With RPBE, we obtain for cubic ScSn<sub>2</sub> [No. 227] a calculated electronic band gap of 0.0 eV.

Calculations on Nb2Cr2CN [P4mm] (-3% uniaxial strain along [100]) with DFT (LDA) yield an atomic volume of 11 Å³ per atom.

With DFT (LDA), we obtain for rhombohedral HfTaC<sub>2</sub> [No. 166] (remark: doubtful: it includes the strain energy of another functional's geometry) a ΔH<sub>f</sub> of -0.9 eV/atom.

Calculations on monoclinic SeSi<sub>3</sub>O<sub>8</sub> [No. 5] with DFT-PBE yield a calculated electronic band gap of 3.6 eV.

With DFT (LDA), we obtain for Co2NiGe6 [P-3m1] (remark: without LO-TO splitting) an ω<sub>max</sub>(Γ) of 269 1/cm.

Calculations on rhombohedral SnMgSeTe [No. 160] with PET-OMAD-S (machine-learned potential) (remark: without LO-TO splitting) yield an ω<sub>max</sub>(Γ) of 198 1/cm.

Calculations on cubic TiFeSb [No. 216] with DFT-PBE (remark: doubtful) yield a bulk modulus B<sub>0</sub> of 109 GPa.

With revPBE+D3(BJ), we obtain for tetragonal Li<sub>3</sub>SeS<sub>2</sub> [No. 123] (at a pressure of 20 GPa) a density of states within about 0.2 eV of the Fermi energy of 0.232 states/eV per atom.

Calculations on an isolated sheet of CrGeTe<sub>3</sub> (-1.2% in-plane biaxial strain) with DFT-PBEsol yield a max. atomic spin moment m<sub>s</sub> of 2.979 μB, an elastic strain energy of 2.963 meV atom⁻¹ and an avg. in-plane σ<sub>2D</sub> (tension > 0) of -0.970 N/m.

With DFT-PBEsol, we obtain for LaScAl2O6 [R32] (at 7.5 GPa) a hole effective mass m<sub>h</sub>* harmonically averaged over directions of 0.987 m₀.

Calculations on cubic ScNi<sub>3</sub> [No. 221] with DFT (LDA) yield a net spin moment of 0.0 μB per atom.

Calculations on rhombohedral GaAlSb<sub>2</sub> [No. 160] with DFT-PBEsol yield an atomic volume of 29 Å³ per atom.

Calculations on hexagonal Mg<sub>2</sub>ZnO<sub>3</sub> [No. 186] with DFT (LDA) yield an energy relative to the P3m1 ordering with 33% unlike pairs of 0.167 meV atom⁻¹.

Calculations on tetragonal Zr<sub>2</sub>Cd [No. 139] with MACE-MPA-0 (machine-learned potential) yield an atomic volume of 23 Å³ per atom.

Calculations on cubic Mo<sub>6</sub>PtAl [No. 200] ([110] axis strained uniaxially by +3%) with PET-OMat-S (machine-learned potential) yield an atomic volume of 16 Å³ per atom.

With CHGNet 0.3.0 (machine-learned potential), we obtain for Ti3O [P312] (-2% biaxial strain in the (0001) plane) an atomic volume of 14 Å³ per atom. When unstrained Ti3O (P-31c) is measured, the volume is 13.72 Å³/atom (diffraction).

With HSE06@PBE, we obtain for orthorhombic ZnGeN<sub>2</sub> ((001) plane strained biaxially by -2%) a calculated electronic band gap of 3.1 eV. In the lab, unstrained ZnGeN2 (Pna21) shows a band gap of 3.42 eV (powder).

Calculations on SnSi3Ge4 [Pmm2] (-4.5% biaxial strain in the (001) plane, other dimensions held) with DFT-r2SCAN (remark: doubtful) yield an elastic strain energy of 59.13 meV atom⁻¹.

With DFT-PBE, we obtain for cubic perovskite SrNbO3 [Pm-3m] (-2.25% biaxial strain in the (001) plane) a mass density of 5.867 g cm⁻³, an average nearest-neighbour interatomic distance of 2.162 Å, a smallest first-neighbour distance of strontium of 2.803 Å, a maximum first-shell Sr–neighbour separation r<sub>max</sub> of 2.857 Å and a strain component in the direction normal to (001) of 1.472 %.

With DFT-PBE, we obtain for orthorhombic SnSi<sub>2</sub>Ge<sub>3</sub> [No. 44] a ΔH<sub>f</sub> of 0.1 eV/atom.

Calculations on monoclinic Ag<sub>2</sub>CuSn [No. 11] (under uniaxial strain of +1% in the [001] direction, other dimensions fixed) with DFT-PBEsol yield a density of states within about 0.2 eV of the Fermi energy of 0.250 states/eV per atom, an elastic strain energy of 0.529 meV atom⁻¹ and a tension-positive uniaxial stress of 1.145 GPa.

With DFT-PBE, we obtain for trigonal SrSnMoO<sub>6</sub> [No. 149] a ΔH<sub>f</sub> of -2.1 eV/atom.

Calculations on IrCuAl6 [P-6m2] with DFT-PBEsol yield a density of states within about 0.2 eV of the Fermi energy of 0.333 states/eV per atom.

Calculations on monoclinic InGaAlP<sub>3</sub> [No. 8] (+1.6% equibiaxial strain in (100), other strain components zero) with DFT-r2SCAN yield an average nearest-neighbour interatomic distance of 2.410 Å, a smallest first-neighbour distance of phosphorus of 2.378 Å and a maximum first-shell P–neighbour separation r<sub>max</sub> of 2.578 Å.

Calculations on an isolated sheet of PtPI (+2% in-plane biaxial strain) with DFT-r2SCAN yield an elastic strain energy of 8.152 meV atom⁻¹ and an avg. in-plane σ<sub>2D</sub> (tension > 0) of 1.658 N/m.

Calculations on tetragonal In<sub>3</sub>Al<sub>2</sub>P<sub>5</sub> [No. 119] with AM05 yield an atomic volume of 24 Å³ per atom.

Calculations on monoclinic NaLi<sub>2</sub>F<sub>3</sub> [No. 10] (+1% equibiaxial strain in (010), other strain components zero) with DFT-PBE (remark: doubtful) yield a hole effective mass m<sub>h</sub>* harmonically averaged over directions of 2.687 m₀.

Calculations on tetragonal Pb<sub>2</sub>ZrTiO<sub>6</sub> [No. 99] ([110] axis strained uniaxially by -2%) with DFT-PBE yield a mean lateral strain ε<sub>lat</sub> of 1.956 %.

With WC, we obtain for rhombohedral Na<sub>4</sub>HgSb<sub>2</sub> [No. 166] a hole effective mass m<sub>h</sub>* harmonically averaged over directions of 0.501 m₀, a modulus of rigidity (Hill average) of 8.80 GPa, an E<sub>VRH</sub> of 22.88 GPa, an elastic modulus C<sub>11</sub> of 38.79 GPa and an elastic modulus C<sub>12</sub> of 9.61 GPa.

With SevenNet-0 (machine-learned potential), we obtain for zincblende TiC a longitudinal wave speed c<sub>L</sub> in a polycrystal of 6.934 km/s, an isotropic aggregate V<sub>S</sub> of 1.672 km/s and a Θ<sub>D</sub> (elastic) of 239.5 K. In experiments on TiC (Fm-3m), the longitudinal speed of sound is 10.12 km/s (ceramic, ultrasonic pulse-echo), the transverse speed of sound is 6.1 km/s (ceramic, 96% dense, pulse-echo ultrasonic) and the Debye temperature is 923 K.

Calculations on trigonal Co<sub>11</sub>Pd<sub>3</sub> [No. 156] ((0001) plane strained biaxially by +1.2%) with DFT-PBEsol yield a net spin moment of 1.4 μB per atom.

Calculations on orthorhombic Tl<sub>2</sub>MnO<sub>3</sub> [No. 62] with PBE+U yield a ΔH<sub>f</sub> of -1.3 eV/atom.